First-principles data

Au7Cu3 [C2] by SevenNet-l3i5 (machine-learned potential) → E_f 0.01 eV per atom
selenium (Se) [C2/m], at 2 GPa by PBE+D3 → V/N 21.9 Å³/atom [experimental value: Se (P21/c) at ambient pressure: volume 30.13 Å³/atom (diffraction)]
WMoS2Se2 [P-3m1], -1% uniaxial strain along [1-100] by PBE+D3(BJ) (remark: doubtful) → effective mass of electrons 0.63 m0
NbWV2O8 [P2/m] by DFT (PBE) → lattice parameter along the a axis 4.748 angstrom, lattice constant b 2.935 angstrom, lattice parameter c 9.494 angstrom, mass density 6.362 g/cm^3, mean nearest-neighbor separation 1.971 angstrom, β angle of the conventional unit cell 91.31 °
Ni4GeSi [P-6m2], at 12 GPa by DFT (PBE) → V/N 10.9 Å³/atom
Al4ISe2S [Cm] by DFT (PBE) → E_f -0.34 eV per atom
3R-molybdenum disulphide by PBE+D3(BJ) → computed smallest direct gap 1.750 eV
Sn3SiO8 [R-3] by DFT (PBE) → elastic constant C13 103.4 GPa, elastic constant C33 413.7 GPa, elastic constant C44 89.45 GPa, Voigt-Reuss-Hill Poisson ratio ν_VRH 0.283, speed of sound (longitudinal, polycrystalline) 7.242 km s⁻¹, S-wave velocity of the polycrystalline material 3.983 km s⁻¹